YHf5N6 in C2/m
functional: DFT-r2SCAN
volumetric mass density: 12.30 g/cm³
formation energy with respect to competing phases: 43 meV per atom
E_coh: 7.28 eV atom⁻¹
D(EF): 0.28 per eV per atom

Mg8Hg3RuS12 in P1
functional: DFT-r2SCAN
volumetric mass density: 3.79 g/cm³
formation energy with respect to competing phases: 159 meV per atom
E_coh: 3.45 eV atom⁻¹

CrS2 in P-3m1
functional: r2SCAN+rVV10
maximum magnetic moment on an individual atom: 2.43 μ_B
magnetisation μ0M: 0.48 T
magnitude of the spin polarisation P at the Fermi energy: 70 %
energy of the lowest non-ferromagnetic order relative to the ferromagnetic state: 45 meV per magnetic atom

BaZrN2 in P4/nmm
functional: DFT (LDA)
calculated band gap Eg: 0.9 eV
experiment: band gap 1.97 eV (polycrystal, optical absorption edge)

PbVTeO6 in P-31c
functional: DFT-r2SCAN
volumetric mass density: 6.43 g/cm³
formation energy with respect to competing phases: 27 meV per atom
E_coh: 4.68 eV atom⁻¹

ilmenite-type ZnMnO3
functional: DFT-HSE06
calculated minimum direct energy gap: 3.44 eV

SrGa4 in I4/mmm
functional: DFT-r2SCAN
bulk modulus B0: 58 GPa

trigonal GeSb2Te4
functional: r2SCAN+rVV10
volumetric mass density: 6.33 g/cm³
E_coh: 2.91 eV atom⁻¹
experiment: density 6.467 g/cm³ (stable, layered, calculated from lattice parameters)

wurtzite ZnO in P63mc
functional: r2SCAN, at 300 K
electron density-of-states effective mass: 0.20 m_e
hole DOS mass: 2.95 m_e

RaV2O6 in Pnma
functional: DFT-r2SCAN
volumetric mass density: 5.47 g/cm³
formation energy with respect to competing phases: 46 meV per atom
E_coh: 5.87 eV atom⁻¹

Ca2BiCrO6 in P21/c
functional: r2SCAN+U
mean atomic volume: 12 Å3/atom

CuGeAsS in I212121, (011) slab
functional: DFT-r2SCAN
remark: may be polar
surface energy σ: 0.5 J/m^2

B1 LaSe, (100) slab
functional: DFT-r2SCAN
surface energy σ: 0.5 J/m^2

Sr2VCl6 in P321, (11-21) surface
functional: DFT-r2SCAN
surface energy σ: 0.3 J/m^2

Hf5Si4 in P41212, interstitial Zn
functional: DFT-r2SCAN
Zn binding energy (one added atom): -2.73 eV
voltage for inserting one zinc atom: -1.37 V
volume occupied by a single inserted Zn atom: 17.7 Å³
change in total magnetization of the cell upon insertion of one Zn atom: 0.00 μ_B

ScZr4N4 in C2/m
functional: DFT-r2SCAN
net magnetization: 0.0 μB per atom